Relaxed structures from a DFT study of interstitial Ag in YOF (R-3m)

They can include metastable forms and reference structures, such as a clean host or a free molecule. Learned potentials proposed many of the starting structures, and made any amorphous part.

A periodic cell (AgF22O22Y22, atomic moments summing to 0.9 μB), relaxed in r2SCAN:
67
Lattice="7.5924 -6.5752 0 -7.5924 -2.1917 6.2998 -1.8981 -7.6711 -6.2998" pbc="T T T"
F -0.009 -8.781 -5.613
Y 3.793 -13.144 -4.575
Y -1.899 -9.85 -4.563
Y 1.906 -9.869 -4.579
O 0.016 -10.952 -3.987
O 3.809 -10.953 -4.013
O -1.91 -7.661 -4.036
O 1.903 -7.684 -4.04
O 0.003 -6.582 -2.396
O 0.017 -13.157 -2.261
O -5.703 -9.864 -2.284
O -1.909 -9.865 -2.309
O 1.909 -9.864 -2.318
O 5.708 -9.855 -2.322
O -3.806 -6.579 -2.31
Y 3.792 -10.95 -1.756
Y -1.957 -7.699 -1.79
Y 1.959 -7.707 -1.789
Y 0.005 -4.312 -1.792
Y 0.006 -10.967 -1.734
Y -3.799 -10.949 -1.718
Y -5.686 -7.673 -1.722
Y 5.696 -7.674 -1.728
F -5.702 -12.053 -0.676
F -1.885 -12.037 -0.684
F 1.914 -12.037 -0.685
F 0.002 -8.934 -0.7
F -7.587 -8.768 -0.681
F -3.824 -8.783 -0.722
F 3.835 -8.794 -0.734
F -2.049 -5.386 -0.692
F 2.052 -5.398 -0.695
F -0.008 -2.157 -0.719
Ag 0.002 -6.572 0.001
F -1.899 -14.241 0.684
F -3.784 -10.956 0.679
F 0.011 -10.987 0.721
F 2.052 -7.761 0.696
F -5.675 -7.665 0.68
F -2.047 -7.75 0.698
F 5.683 -7.684 0.689
F 3.829 -4.363 0.725
F -3.831 -4.35 0.738
F 0.004 -4.211 0.702
Y -1.893 -12.054 1.722
Y -7.588 -8.766 1.699
Y -3.801 -8.77 1.736
Y -5.691 -5.471 1.731
Y -0.001 -8.833 1.794
Y 3.804 -8.771 1.759
Y -1.956 -5.439 1.792
Y 1.962 -5.447 1.793
O -1.896 -9.877 2.303
O 1.888 -9.866 2.325
O -7.584 -6.576 2.266
O -3.806 -6.563 2.316
O 3.811 -6.567 2.313
O -1.904 -3.282 2.321
O 0.001 -6.563 2.399
O -3.782 -8.775 3.986
O -0.004 -8.761 4.037
O -5.692 -5.461 4
O -1.899 -5.462 4.043
Y -3.787 -6.567 4.567
Y -0.001 -6.571 4.604
Y -5.695 -3.283 4.58
F -1.912 -7.673 5.623

A periodic cell (AgF22O22Y22, charge +5), relaxed in HSE06 with forces of up to 0.11 eV/Å left:
67
Lattice="7.5924 -6.5752 0 -7.5924 -2.1917 6.2998 -1.8981 -7.6711 -6.2998" pbc="T T T"
F 0.094 -8.787 -5.609
Y 1.95 -9.885 -4.558
Y -1.722 -9.818 -4.624
Y 3.988 -13.067 -4.54
O -1.825 -7.675 -4.069
O 0.038 -10.983 -4.027
O 3.841 -10.966 -4.027
O 1.99 -7.683 -3.977
O 0.09 -13.218 -2.36
O -1.933 -9.879 -2.391
O -3.833 -6.634 -2.38
O 1.91 -9.926 -2.322
O 5.725 -9.91 -2.3
O -5.621 -9.766 -2.335
O 0.011 -6.608 -2.338
O 3.819 -6.549 -2.003
Y 0.008 -10.996 -1.753
Y 3.801 -10.999 -1.779
Y 1.75 -7.798 -1.796
Y 5.896 -7.809 -1.8
Y -1.864 -7.706 -1.825
Y 0.025 -4.422 -1.783
Y -5.661 -7.645 -1.622
Y -3.731 -10.772 -1.513
F -1.946 -12.139 -0.788
F -0.012 -8.844 -0.769
F -1.9 -5.578 -0.804
F 1.918 -12.065 -0.683
F -5.598 -12.05 -0.711
F -7.552 -8.791 -0.707
F 0.1 -2.215 -0.711
F -3.765 -8.709 -0.624
F 3.798 -8.705 -0.636
F 1.844 -5.469 -0.636
Ag 3.83 -6.584 -0.034
F -1.834 -7.809 0.613
F 3.827 -4.467 0.57
F -3.707 -4.408 0.638
F -1.818 -14.251 0.676
F -3.732 -10.958 0.724
F -0.03 -10.988 0.667
F -5.674 -7.699 0.669
F 1.859 -7.722 0.671
F -0.135 -4.35 0.741
F -1.857 -1.395 0.782
Y -1.894 -5.741 1.435
Y -1.845 -12.086 1.728
Y -7.523 -8.764 1.717
Y -3.766 -8.822 1.702
Y 0.02 -8.832 1.726
Y -5.717 -5.523 1.692
Y 1.709 -5.43 1.762
Y -3.828 -2.425 1.817
O 3.816 -6.621 1.916
O -1.903 -9.867 2.349
O 1.919 -9.926 2.294
O -3.756 -6.684 2.274
O -7.552 -6.594 2.287
O -0.068 -6.625 2.334
O -2.058 -3.88 2.677
O -2.013 -5.018 3.616
O 0.087 -8.812 3.997
O -5.668 -5.482 3.965
Y -3.815 -6.377 4.432
Y 0.164 -6.661 4.574
Y -5.646 -3.3 4.572
F -1.835 -7.45 5.475

A periodic cell (AgF22O22Y22, charge +4, net moment 1 μB), relaxed in HSE06 with forces of up to 0.36 eV/Å left:
67
Lattice="7.5924 -6.5752 0 -7.5924 -2.1917 6.2998 -1.8981 -7.6711 -6.2998" pbc="T T T"
F 0.071 -8.795 -5.612
Y 1.935 -9.896 -4.565
Y -1.747 -9.834 -4.609
Y 3.952 -13.048 -4.506
O -1.854 -7.683 -4.071
O 0.015 -10.98 -4.014
O 3.842 -10.952 -4.013
O 1.968 -7.691 -3.99
O -1.936 -9.872 -2.369
O 0.079 -13.197 -2.345
O 1.892 -9.922 -2.333
O 5.744 -9.931 -2.322
O -5.633 -9.799 -2.319
O -3.8 -6.602 -2.349
O 0.01 -6.62 -2.348
O 3.858 -6.564 -2.092
Y 0.007 -10.987 -1.753
Y 3.799 -10.968 -1.759
Y 1.789 -7.785 -1.8
Y 5.856 -7.837 -1.831
Y -1.864 -7.701 -1.817
Y 0.037 -4.434 -1.791
Y -5.651 -7.648 -1.693
Y -3.749 -10.77 -1.5
F -1.95 -12.134 -0.769
F -0.001 -8.826 -0.757
F -1.882 -5.566 -0.788
F -5.609 -12.052 -0.719
F 1.928 -12.065 -0.695
F -7.556 -8.792 -0.726
F 3.781 -8.805 -0.712
F 1.843 -5.482 -0.664
F 0.089 -2.221 -0.719
F -3.767 -8.705 -0.626
Ag 3.889 -6.591 -0.025
F -1.838 -7.801 0.63
F 3.781 -4.388 0.64
F -1.82 -14.267 0.686
F -3.747 -10.954 0.731
F -0.012 -10.993 0.654
F -5.675 -7.704 0.651
F 1.875 -7.745 0.692
F -3.711 -4.411 0.664
F -0.108 -4.36 0.728
F -1.877 -1.542 0.8
Y -1.882 -5.727 1.445
Y -1.84 -12.099 1.71
Y -7.528 -8.773 1.706
Y 0.022 -8.829 1.727
Y -5.705 -5.531 1.684
Y -3.768 -8.821 1.762
Y 1.768 -5.432 1.763
Y -3.847 -2.387 1.818
O 3.845 -6.612 2.023
O -1.878 -9.9 2.316
O 1.903 -9.93 2.303
O -3.753 -6.661 2.266
O -7.545 -6.602 2.274
O -0.044 -6.622 2.324
O -2.02 -3.851 2.664
O -1.99 -5.003 3.615
O 0.051 -8.81 4.011
O -5.674 -5.489 3.959
Y -3.823 -6.414 4.438
Y 0.159 -6.651 4.564
Y -5.663 -3.312 4.57
F -1.855 -7.244 5.442

A periodic cell (AgF22O22Y22, charge +3, net moment 2 μB), relaxed in HSE06 with forces of up to 0.17 eV/Å left:
67
Lattice="7.5924 -6.5752 0 -7.5924 -2.1917 6.2998 -1.8981 -7.6711 -6.2998" pbc="T T T"
F 0.014 -8.737 -5.604
Y 1.781 -9.931 -4.744
Y 3.797 -13.159 -4.528
Y -1.9 -9.861 -4.532
O 0.024 -10.941 -3.986
O 3.807 -10.803 -3.992
O 2.027 -7.734 -3.998
O -1.877 -7.649 -3.986
Ag 3.806 -8.758 -3.143
O 0.01 -13.129 -2.302
O -5.688 -9.862 -2.266
O -1.879 -9.863 -2.29
O 2.038 -9.781 -2.286
O 5.586 -9.781 -2.288
O 3.805 -6.713 -2.293
O -3.794 -6.553 -2.302
O 0.027 -6.556 -2.3
Y 0.002 -10.958 -1.753
Y -3.787 -10.946 -1.76
Y -5.721 -7.681 -1.755
Y -1.886 -7.681 -1.76
Y 0.029 -4.365 -1.726
Y 1.781 -7.585 -1.55
Y 3.805 -11.104 -1.54
Y 5.832 -7.585 -1.542
F -5.738 -12.1 -0.722
F -1.827 -12.065 -0.714
F 1.88 -12.031 -0.678
F 0.017 -8.782 -0.701
F -7.606 -8.747 -0.68
F -3.781 -8.692 -0.72
F -1.863 -5.463 -0.694
F 1.939 -5.456 -0.697
F 0.006 -2.204 -0.682
F 3.819 -8.754 -0.534
F -3.798 -10.954 0.549
F -1.919 -14.251 0.711
F 0.003 -10.926 0.715
F -5.709 -7.668 0.709
F -1.86 -7.677 0.692
F 1.847 -7.643 0.728
F 5.758 -7.607 0.737
F -3.791 -4.441 0.734
F 0.035 -4.386 0.695
F 3.835 -4.386 0.711
Y -1.761 -12.122 1.565
Y -3.785 -8.604 1.555
Y -7.602 -8.767 1.74
Y 3.807 -8.762 1.775
Y 0.018 -8.75 1.768
Y -5.686 -5.452 1.775
Y -1.851 -5.451 1.769
Y 1.902 -5.482 1.768
O -2.018 -9.925 2.3
O 1.899 -9.844 2.304
O -7.599 -6.576 2.315
O -3.778 -6.58 2.316
O 0.01 -6.579 2.317
O 3.809 -6.573 2.302
O -1.884 -3.271 2.28
O -0.003 -8.767 4
O -5.695 -5.483 4.001
O -1.89 -5.464 4.012
Y 0.017 -6.555 4.546
Y -3.776 -6.549 4.542
Y -5.672 -3.271 4.547
F -1.915 -7.65 5.603

A periodic cell (AgF22O22Y22, charge +2, net moment 1 μB), relaxed in HSE06:
67
Lattice="7.5924 -6.5752 0 -7.5924 -2.1917 6.2998 -1.8981 -7.6711 -6.2998" pbc="T T T"
F -0.001 -8.689 -5.651
Y 3.792 -13.137 -4.547
Y -2.041 -9.781 -4.502
Y 2.028 -9.784 -4.495
O -0.007 -10.954 -4.223
O 3.81 -10.945 -3.99
O -1.923 -7.656 -3.989
O 1.914 -7.656 -3.981
O 0.007 -13.099 -2.306
O -1.875 -9.884 -2.311
O 1.854 -9.886 -2.303
O 5.676 -9.88 -2.313
O -5.695 -9.846 -2.31
O -3.806 -6.568 -2.295
O -0.02 -6.595 -2.322
Y 5.694 -7.689 -1.756
Y -0.135 -4.467 -1.807
Y -3.802 -10.964 -1.734
Y -0.014 -10.954 -1.687
Y 3.784 -10.967 -1.727
Y -5.668 -7.66 -1.731
Y -1.911 -7.676 -1.727
Y 1.891 -7.676 -1.732
F -1.915 -12.053 -0.689
F 1.899 -12.053 -0.652
F -5.635 -12.024 -0.652
F -3.783 -8.783 -0.707
F -0.012 -8.754 -0.687
F 3.777 -8.776 -0.711
F -7.594 -8.717 -0.729
F -1.924 -5.503 -0.716
F -0.056 -2.16 -0.655
F 1.895 -5.563 -0.65
Ag 1.896 -3.29 -0.001
F -0.005 -10.964 0.649
F -0.065 -4.415 0.648
F -1.883 -14.241 0.707
F -3.775 -10.94 0.713
F -5.687 -7.688 0.684
F -1.916 -7.66 0.705
F 1.895 -7.727 0.727
F 5.652 -7.662 0.708
F -3.783 -4.389 0.686
F 3.849 -4.416 0.651
Y -1.891 -12.05 1.724
Y -7.59 -8.767 1.729
Y -3.787 -8.766 1.724
Y -0.031 -8.782 1.728
Y 3.792 -8.786 1.724
Y -5.685 -5.488 1.684
Y -1.897 -5.479 1.731
Y 1.899 -5.639 1.806
O -1.893 -9.875 2.292
O 1.887 -9.919 2.304
O -7.553 -6.556 2.3
O -3.823 -6.558 2.307
O -0.004 -6.596 2.307
O 3.796 -6.597 2.314
O -1.921 -3.287 2.315
O -3.776 -8.786 3.986
O -0.004 -8.749 3.982
O -1.88 -5.485 3.983
O -5.692 -5.49 4.221
Y -3.658 -6.661 4.499
Y -5.7 -3.133 4.491
Y 0 -6.56 4.573
F -1.86 -7.686 5.59

A periodic cell (AgF22O22Y22, charge +1), relaxed in HSE06:
67
Lattice="7.5924 -6.5752 0 -7.5924 -2.1917 6.2998 -1.8981 -7.6711 -6.2998" pbc="T T T"
F -0.001 -8.651 -5.618
Y 3.791 -13.145 -4.542
Y -2.002 -9.802 -4.498
Y 1.993 -9.81 -4.495
O -0.005 -10.957 -4.085
O 3.808 -10.949 -3.987
O -1.919 -7.662 -3.986
O 1.914 -7.663 -3.983
O -0.001 -13.13 -2.291
O -1.893 -9.867 -2.291
O 1.884 -9.876 -2.29
O 5.679 -9.875 -2.314
O -5.698 -9.844 -2.307
O -3.808 -6.574 -2.293
O -0.019 -6.588 -2.32
Y 5.696 -7.68 -1.761
Y -0.101 -4.442 -1.81
Y -3.802 -10.961 -1.736
Y -0.006 -10.958 -1.734
Y 3.789 -10.968 -1.726
Y -5.682 -7.661 -1.725
Y -1.908 -7.671 -1.73
Y 1.896 -7.674 -1.736
F -1.914 -12.055 -0.694
F 1.898 -12.054 -0.666
F -5.597 -11.999 -0.681
F -3.796 -8.777 -0.692
F -0.001 -8.757 -0.696
F 3.793 -8.767 -0.7
F -7.599 -8.731 -0.724
F 1.898 -5.603 -0.68
F -1.927 -5.5 -0.724
F -0.1 -2.132 -0.679
Ag 1.895 -3.291 -0.001
F -1.9 -14.25 0.696
F -0.004 -10.962 0.664
F -3.774 -10.944 0.72
F -5.698 -7.685 0.692
F -1.902 -7.666 0.69
F 1.9 -7.716 0.723
F 5.655 -7.654 0.725
F -3.784 -4.386 0.691
F -0.107 -4.437 0.674
F 3.897 -4.44 0.674
Y -1.896 -12.05 1.723
Y -7.594 -8.769 1.733
Y -3.79 -8.77 1.727
Y -0.016 -8.78 1.722
Y 3.794 -8.773 1.732
Y -5.692 -5.485 1.731
Y -1.898 -5.481 1.734
Y 1.896 -5.594 1.807
O -1.891 -9.869 2.289
O 1.895 -9.89 2.289
O -7.584 -6.566 2.285
O -3.806 -6.575 2.288
O -0.001 -6.595 2.303
O 3.787 -6.588 2.32
O -1.917 -3.283 2.318
O -3.779 -8.781 3.983
O 0.004 -8.756 3.974
O -1.885 -5.489 3.981
O -5.696 -5.49 4.083
Y -3.697 -6.641 4.494
Y -5.697 -3.177 4.49
Y -0.003 -6.574 4.565
F -1.863 -7.695 5.573

A periodic cell (AgF22O22Y22, net moment 1 μB), relaxed in HSE06:
67
Lattice="7.5924 -6.5752 0 -7.5924 -2.1917 6.2998 -1.8981 -7.6711 -6.2998" pbc="T T T"
F -0.004 -8.594 -5.593
Y 3.797 -13.158 -4.535
Y -1.961 -9.825 -4.499
Y 1.958 -9.834 -4.498
O 3.806 -10.954 -3.982
O -1.912 -7.67 -3.975
O 1.911 -7.67 -3.984
O -0.003 -10.951 -3.9
O -0.008 -13.15 -2.27
O 1.912 -9.871 -2.268
O 5.68 -9.872 -2.32
O -5.698 -9.848 -2.309
O -1.906 -9.849 -2.264
O -3.811 -6.58 -2.291
O -0.017 -6.581 -2.32
Y 5.689 -7.668 -1.768
Y -0.065 -4.417 -1.804
Y -3.794 -10.957 -1.741
Y -0.004 -10.959 -1.707
Y 3.801 -10.965 -1.731
Y -5.699 -7.672 -1.728
Y -1.906 -7.665 -1.728
Y 1.901 -7.681 -1.744
F -1.917 -12.062 -0.685
F 1.899 -12.06 -0.687
F -5.54 -11.974 -0.704
F -3.808 -8.771 -0.683
F 0.011 -8.753 -0.693
F 3.809 -8.753 -0.694
F -7.604 -8.738 -0.73
F 1.895 -5.657 -0.709
F -1.931 -5.5 -0.735
F -0.159 -2.099 -0.702
Ag 1.896 -3.291 -0.001
F -1.916 -14.264 0.691
F -0.006 -10.956 0.684
F -3.768 -10.942 0.732
F -5.709 -7.688 0.689
F -1.89 -7.671 0.68
F 1.905 -7.705 0.728
F 5.654 -7.641 0.745
F -0.159 -4.466 0.701
F 3.952 -4.48 0.698
F -3.782 -4.381 0.682
Y -1.907 -12.053 1.729
Y -7.6 -8.761 1.741
Y -3.792 -8.777 1.725
Y 0 -8.77 1.726
Y 3.795 -8.763 1.736
Y -5.694 -5.484 1.704
Y -1.905 -5.485 1.739
Y 1.893 -5.551 1.802
O -1.888 -9.862 2.288
O 1.902 -9.868 2.268
O -7.611 -6.571 2.264
O -3.792 -6.593 2.261
O 0 -6.594 2.306
O 3.78 -6.583 2.33
O -1.913 -3.278 2.321
O -5.696 -5.492 3.897
O -3.787 -8.772 3.972
O 0.012 -8.763 3.966
O -1.888 -5.493 3.976
Y -3.737 -6.617 4.496
Y -5.694 -3.22 4.495
Y -0.003 -6.584 4.561
F -1.862 -7.706 5.552

A periodic cell (AgF22O22Y22, charge -1), relaxed in HSE06 with forces of up to 0.12 eV/Å left:
67
Lattice="7.5924 -6.5752 0 -7.5924 -2.1917 6.2998 -1.8981 -7.6711 -6.2998" pbc="T T T"
F -0.019 -8.75 -5.598
F 1.973 -11.86 -5.502
Y 3.782 -13.116 -4.6
Y -1.972 -9.839 -4.58
Y 1.878 -9.789 -4.565
O -1.954 -7.653 -4.089
O -0.068 -10.943 -4.041
O 3.806 -10.897 -4.017
O -0.069 -6.549 -2.493
O 5.642 -9.777 -2.38
O -3.84 -6.545 -2.377
O -1.923 -9.826 -2.328
O 1.86 -9.826 -2.339
O 0.056 -13.096 -2.237
O -5.727 -9.82 -2.247
Y -0.087 -4.223 -1.863
Y -0.026 -10.887 -1.755
Y 3.781 -10.917 -1.788
Y -1.921 -7.626 -1.843
Y 1.991 -7.617 -1.782
Y 5.68 -7.619 -1.788
Y -3.826 -10.93 -1.706
Y -5.668 -7.642 -1.72
F 3.806 -8.752 -0.798
F -0.05 -8.735 -0.778
F -2.106 -5.526 -0.826
F 0.038 -2.026 -0.848
F -5.721 -12.017 -0.699
F -1.902 -11.992 -0.708
F 1.956 -11.999 -0.679
F -7.623 -8.753 -0.707
F -3.772 -8.71 -0.727
F 3.122 -6.111 -0.27
Ag 0.335 -6.137 -0.05
F -0.805 -3.833 0.412
F 0.042 -10.885 0.63
F -1.922 -14.198 0.662
F -3.812 -10.913 0.67
F 5.662 -7.701 0.658
F -5.688 -7.644 0.655
F -1.884 -7.627 0.696
F -3.792 -4.297 0.707
F 1.922 -8.019 0.767
Y -1.923 -12 1.68
Y -7.606 -8.732 1.673
Y -3.765 -8.716 1.659
Y -5.677 -5.463 1.731
Y 0.017 -8.758 1.761
Y 3.793 -8.767 1.779
Y -1.936 -5.397 1.77
Y 2.105 -5.426 1.807
O -5.683 -9.806 2.242
O -1.862 -9.842 2.225
O -7.61 -6.493 2.189
O 3.852 -6.602 2.346
O -3.792 -6.518 2.268
O 1.894 -9.942 2.394
O 0.018 -6.499 2.363
O -1.972 -3.249 2.445
O -3.733 -8.745 3.801
O -0.003 -8.699 3.963
O -5.684 -5.575 4.046
O -1.92 -5.468 4.04
Y 0.013 -6.532 4.547
Y -3.781 -6.616 4.58
Y -5.692 -3.28 4.574
F -1.87 -7.659 5.595

A periodic cell (AgF22O22Y22, charge +3), relaxed in HSE06:
67
Lattice="7.5924 -6.5752 0 -7.5924 -2.1917 6.2998 -1.8981 -7.6711 -6.2998" pbc="T T T"
F -0.042 -8.76 -5.654
F 1.984 -11.996 -5.555
Y 1.75 -9.82 -4.763
Y 3.776 -13.192 -4.553
Y -1.907 -9.878 -4.53
O 0.042 -10.918 -3.964
O 3.834 -10.638 -3.955
O -1.909 -7.68 -3.988
Ag 3.797 -8.767 -3.151
O 2.153 -9.658 -2.353
O -0.015 -13.136 -2.31
O -1.903 -9.886 -2.287
O -5.698 -9.847 -2.28
O 3.761 -6.896 -2.347
O -3.804 -6.513 -2.343
O -0.051 -6.541 -2.273
O 5.776 -9.928 -2.205
Y -3.803 -10.951 -1.765
Y -5.728 -7.66 -1.777
Y -1.916 -7.69 -1.766
Y -0.04 -10.982 -1.744
Y 0.042 -4.371 -1.723
Y 1.716 -7.557 -1.624
Y 3.902 -11.073 -1.525
Y 5.845 -7.713 -1.54
F -3.8 -8.667 -0.762
F -1.839 -12.073 -0.685
F 1.872 -11.912 -0.743
F 0.031 -8.821 -0.75
F -7.648 -8.741 -0.693
F 2.018 -5.469 -0.713
F -1.903 -5.584 -0.597
F 0.045 -2.197 -0.649
F 3.904 -8.836 -0.521
F -3.901 -10.891 0.518
F -5.687 -7.566 0.593
F -2.016 -14.256 0.709
F -0.029 -10.903 0.746
F -1.87 -7.814 0.74
F 1.841 -7.652 0.681
F 5.754 -7.626 0.747
F 0.057 -4.409 0.689
F -3.79 -4.484 0.759
Y -3.9 -8.653 1.523
Y -1.714 -12.168 1.619
Y -7.631 -8.779 1.719
Y 0.043 -8.743 1.74
Y 3.806 -8.774 1.762
Y -5.674 -5.461 1.762
Y -1.862 -5.49 1.773
Y 1.906 -5.47 1.759
O -5.773 -9.797 2.202
O -2.152 -10.068 2.349
O 1.906 -9.839 2.284
O -7.539 -6.609 2.269
O -3.786 -6.638 2.34
O 0.017 -6.589 2.306
O 3.791 -6.577 2.276
O -1.892 -3.303 2.276
O -0.039 -8.808 3.96
O -5.68 -5.47 3.984
O -1.891 -5.478 4.02
Y -0.006 -6.584 4.537
Y -5.683 -3.273 4.526
Y -3.774 -6.534 4.55
F -3.854 -4.428 5.549
F -1.98 -7.729 5.551

A periodic cell (AgF22O22Y22, charge +4, net moment 1 μB), relaxed in DD-RSH-CAM with forces of up to 0.33 eV/Å left:
67
Lattice="7.5924 -6.5752 0 -7.5924 -2.1917 6.2998 -1.8981 -7.6711 -6.2998" pbc="T T T"
F 0.067 -8.798 -5.611
Y 1.936 -9.896 -4.563
Y -1.742 -9.828 -4.611
Y 3.951 -13.047 -4.504
O -1.853 -7.679 -4.069
O 0.018 -10.982 -4.012
O 3.842 -10.951 -4.014
O 1.97 -7.69 -3.991
O -1.936 -9.869 -2.371
O 0.084 -13.198 -2.347
O 1.894 -9.924 -2.331
O 5.741 -9.926 -2.32
O -5.635 -9.79 -2.323
O -3.805 -6.609 -2.35
O 0.017 -6.616 -2.345
O 3.853 -6.566 -2.09
Y 0.007 -10.987 -1.752
Y 3.8 -10.971 -1.76
Y 1.792 -7.787 -1.802
Y 5.857 -7.832 -1.833
Y -1.86 -7.702 -1.816
Y 0.035 -4.432 -1.789
Y -5.655 -7.648 -1.672
Y -3.749 -10.771 -1.507
F -1.952 -12.134 -0.772
F 0.002 -8.828 -0.763
F -1.879 -5.569 -0.782
F -5.612 -12.052 -0.722
F 1.929 -12.066 -0.69
F -7.563 -8.791 -0.72
F 3.785 -8.804 -0.701
F 1.844 -5.478 -0.655
F 0.088 -2.216 -0.721
F -3.768 -8.713 -0.628
Ag 3.882 -6.588 -0.028
F -1.834 -7.794 0.629
F 3.79 -4.39 0.628
F -1.824 -14.263 0.691
F -3.747 -10.953 0.724
F -0.013 -10.996 0.655
F -5.681 -7.702 0.655
F 1.879 -7.748 0.685
F -3.709 -4.411 0.663
F -0.106 -4.36 0.739
F -1.874 -1.526 0.807
Y -1.883 -5.725 1.45
Y -1.838 -12.099 1.714
Y -7.53 -8.774 1.711
Y 0.026 -8.829 1.724
Y -5.705 -5.53 1.686
Y -3.769 -8.821 1.752
Y 1.765 -5.434 1.76
Y -3.846 -2.386 1.814
O 3.843 -6.61 2.001
O -1.881 -9.898 2.316
O 1.908 -9.93 2.301
O -3.754 -6.667 2.266
O -7.543 -6.604 2.275
O -0.043 -6.623 2.328
O -2.037 -3.861 2.67
O -2.011 -4.992 3.606
O 0.056 -8.812 4.006
O -5.672 -5.491 3.961
Y -3.819 -6.418 4.438
Y 0.167 -6.656 4.568
Y -5.663 -3.311 4.567
F -1.849 -7.266 5.433

A periodic cell (AgF22O22Y22, charge +3, net moment 2 μB), relaxed in DD-RSH-CAM:
67
Lattice="7.5924 -6.5752 0 -7.5924 -2.1917 6.2998 -1.8981 -7.6711 -6.2998" pbc="T T T"
F 0.02 -8.739 -5.599
Y 1.791 -9.926 -4.743
Y 3.795 -13.159 -4.532
Y -1.898 -9.861 -4.533
O 0.03 -10.937 -3.984
O 3.807 -10.779 -3.998
O 2.047 -7.746 -4.004
O -1.877 -7.648 -3.985
Ag 3.806 -8.758 -3.143
O 0.01 -13.13 -2.305
O -5.689 -9.861 -2.271
O -1.879 -9.863 -2.292
O 2.058 -9.769 -2.28
O 5.565 -9.77 -2.282
O 3.805 -6.736 -2.287
O 0.035 -6.56 -2.301
O -3.792 -6.545 -2.306
Y 0.001 -10.959 -1.75
Y -3.787 -10.945 -1.755
Y -5.719 -7.68 -1.754
Y -1.885 -7.68 -1.76
Y 0.03 -4.367 -1.727
Y 1.791 -7.592 -1.551
Y 3.806 -11.092 -1.541
Y 5.822 -7.59 -1.543
F -1.819 -12.069 -0.713
F 1.886 -12.025 -0.683
F 0.023 -8.779 -0.705
F -7.607 -8.745 -0.682
F -3.781 -8.683 -0.72
F -1.869 -5.461 -0.7
F 1.937 -5.462 -0.703
F 0 -2.202 -0.687
F 3.818 -8.754 -0.519
F -3.798 -10.954 0.533
F -1.917 -14.245 0.718
F -0.002 -10.929 0.719
F -5.703 -7.671 0.714
F -1.865 -7.682 0.697
F 1.839 -7.638 0.727
F 5.765 -7.604 0.736
F -3.791 -4.449 0.734
F 0.035 -4.387 0.696
F 3.834 -4.378 0.715
Y -1.771 -12.115 1.565
Y -3.785 -8.615 1.556
Y -7.602 -8.765 1.741
Y 3.807 -8.763 1.77
Y 0.02 -8.749 1.765
Y -5.687 -5.453 1.775
Y -1.853 -5.453 1.769
Y 1.903 -5.481 1.767
O -2.037 -9.938 2.294
O 1.899 -9.845 2.306
O -7.607 -6.572 2.315
O -3.78 -6.588 2.321
O 0.01 -6.577 2.319
O 3.81 -6.575 2.304
O -1.883 -3.271 2.285
O -0.009 -8.771 3.998
O -5.695 -5.484 3.999
O -1.891 -5.462 4.01
Y 0.015 -6.556 4.547
Y -3.775 -6.549 4.546
Y -5.674 -3.271 4.547
F -1.915 -7.658 5.599
F -3.846 -4.433 5.578

A periodic cell (AgF22O22Y22, charge +2, net moment 1 μB), relaxed in DD-RSH-CAM:
67
Lattice="7.5924 -6.5752 0 -7.5924 -2.1917 6.2998 -1.8981 -7.6711 -6.2998" pbc="T T T"
F -0.002 -8.697 -5.658
Y 3.787 -13.134 -4.549
Y -2.043 -9.781 -4.499
Y 2.029 -9.782 -4.492
O -0.007 -10.953 -4.245
O 3.809 -10.943 -3.987
O -1.928 -7.658 -3.988
O 1.916 -7.657 -3.978
O 0.006 -13.1 -2.308
O -1.879 -9.885 -2.311
O 1.855 -9.883 -2.303
O 5.678 -9.883 -2.315
O -5.698 -9.846 -2.312
O -3.808 -6.567 -2.296
O -0.022 -6.594 -2.325
Y 5.699 -7.692 -1.754
Y -0.135 -4.469 -1.811
Y -3.807 -10.967 -1.729
Y -0.014 -10.953 -1.687
Y 3.784 -10.967 -1.724
Y -5.667 -7.66 -1.728
Y -1.912 -7.676 -1.726
Y 1.892 -7.669 -1.728
F -1.916 -12.053 -0.69
F 1.899 -12.053 -0.65
F -3.783 -8.784 -0.708
F -0.012 -8.753 -0.688
F 3.777 -8.775 -0.712
F -7.595 -8.72 -0.735
F -1.921 -5.502 -0.722
F -5.642 -12.028 -0.643
F 1.895 -5.555 -0.642
F -0.049 -2.165 -0.647
Ag 1.896 -3.29 -0.001
F -0.005 -10.964 0.647
F -0.058 -4.411 0.639
F 3.842 -4.412 0.643
F -1.884 -14.243 0.708
F -3.778 -10.941 0.719
F -5.687 -7.689 0.685
F -1.915 -7.659 0.706
F 1.896 -7.724 0.733
F 5.655 -7.663 0.713
F -3.782 -4.389 0.687
Y -1.89 -12.05 1.721
Y -7.591 -8.774 1.724
Y -3.786 -8.767 1.723
Y -0.032 -8.782 1.725
Y 3.793 -8.787 1.723
Y -5.685 -5.49 1.683
Y -1.891 -5.475 1.726
Y 1.899 -5.639 1.808
O -1.891 -9.876 2.293
O 1.888 -9.919 2.305
O -7.554 -6.559 2.3
O -3.82 -6.558 2.307
O -0.001 -6.596 2.308
O 3.793 -6.597 2.317
O -1.921 -3.284 2.318
O -3.77 -8.784 3.985
O -0.001 -8.749 3.979
O -1.88 -5.487 3.979
O -5.691 -5.491 4.242
Y -3.656 -6.662 4.496
Y -5.7 -3.133 4.489
Y -0.001 -6.56 4.574
F -1.863 -7.685 5.584
